We ran r2SCAN with spin–orbit coupling on HgGaSeBr (P3m1) and found that its r2SCAN band gap with spin-orbit coupling is 1.35 eV.
When TlHgO<sub>5</sub>P (C2/c) is calculated with r2SCAN with spin–orbit coupling, the r2SCAN band gap with spin-orbit coupling is 1.17 eV.
We ran r2SCAN with spin–orbit coupling on CaMgGe2S6 (C2/c) and found that its r2SCAN band gap with spin-orbit coupling is 1.73 eV.
We ran r2SCAN with spin–orbit coupling on HgRaO<sub>2</sub> (R-3m) and found that its r2SCAN band gap with spin-orbit coupling is 2.50 eV.
When Cr<sub>2</sub>MgBaO<sub>8</sub> (P-3m1) is calculated with r2SCAN with spin–orbit coupling, the r2SCAN band gap with spin-orbit coupling is 2.87 eV.
When C<sub>16</sub>H<sub>12</sub>BrMnN<sub>2</sub>O<sub>3</sub>S (P-1) is calculated with r2SCAN with spin–orbit coupling, the r2SCAN band gap with spin-orbit coupling is 1.56 eV.
When SnPbCd<sub>2</sub>Rb<sub>4</sub> (Amm2) is calculated with r2SCAN with spin–orbit coupling, the r2SCAN band gap with spin-orbit coupling is 0.32 eV.
When NaAgSrBr4 (Imma) is calculated with r2SCAN with spin–orbit coupling, the r2SCAN band gap with spin-orbit coupling is 3.36 eV.
When ScCa<sub>2</sub>NaBr<sub>8</sub> (P2/m) is calculated with r2SCAN with spin–orbit coupling, the r2SCAN band gap with spin-orbit coupling is 3.24 eV.
We ran r2SCAN with spin–orbit coupling on Al<sub>7</sub>CoBi<sub>4</sub>O<sub>18</sub> (P2) and found that its r2SCAN band gap with spin-orbit coupling is 2.17 eV.
When Li<sub>2</sub>O<sub>2</sub> (Immm) is calculated with r2SCAN with spin–orbit coupling, the r2SCAN band gap with spin-orbit coupling is 2.50 eV. Measurements on Li2O2 (P63/mmc) find an optical gap of 3.0 eV (powder, 295 K, UV/Vis diffuse reflectance).
We ran r2SCAN with spin–orbit coupling on C<sub>26</sub>H<sub>16</sub>N<sub>8</sub>O<sub>4</sub> (P-1) and found that its r2SCAN band gap with spin-orbit coupling is 1.59 eV.
When KTl2BiCl6 (R3) is calculated with r2SCAN with spin–orbit coupling, the r2SCAN band gap with spin-orbit coupling is 3.21 eV.
We ran r2SCAN with spin–orbit coupling on FrAs<sub>4</sub>O<sub>6</sub>At (P6/mmm) and found that its r2SCAN band gap with spin-orbit coupling is 2.40 eV.
We ran r2SCAN with spin–orbit coupling on C<sub>14</sub>H<sub>18</sub>O<sub>6</sub> (P-1) and found that its r2SCAN band gap with spin-orbit coupling is 3.35 eV.
We ran r2SCAN with spin–orbit coupling on MgGeS3 (P21/c) and found that its r2SCAN band gap with spin-orbit coupling is 2.83 eV.
When K2SiO2(NH2)2 (P21/c) is calculated with r2SCAN with spin–orbit coupling, the r2SCAN band gap with spin-orbit coupling is 4.67 eV.
We ran r2SCAN with spin–orbit coupling on C16H18N4O4 (P-1) and found that its r2SCAN band gap with spin-orbit coupling is 1.93 eV.
When vacancy-ordered double perovskite SnK<sub>2</sub>Br<sub>6</sub> (Fm-3m) is calculated with r2SCAN with spin–orbit coupling, the r2SCAN band gap with spin-orbit coupling is 1.43 eV.
We ran r2SCAN with spin–orbit coupling on CoThSb (F-43m) and found that its r2SCAN band gap with spin-orbit coupling is 0.67 eV.
When CuScS2 (P3m1) is calculated with r2SCAN with spin–orbit coupling, the r2SCAN band gap with spin-orbit coupling is 1.07 eV. When it is measured, the band gap is 2.05 eV (powder, diffuse reflection spectroscopy).
When alpha-Cu<sub>2</sub>BaSe<sub>2</sub> is calculated with r2SCAN with spin–orbit coupling, the r2SCAN band gap with spin-orbit coupling is 0.98 eV. In the lab, Cu2BaSe2 (Pnma) shows a band gap of 1.63 eV (diffuse reflectance).
We ran r2SCAN with spin–orbit coupling on GaSbO<sub>3</sub> (R-3) and found that its r2SCAN band gap with spin-orbit coupling is 3.35 eV.
When Al2BiSb (I-42d) is calculated with r2SCAN with spin–orbit coupling, the r2SCAN band gap with spin-orbit coupling is 0.73 eV.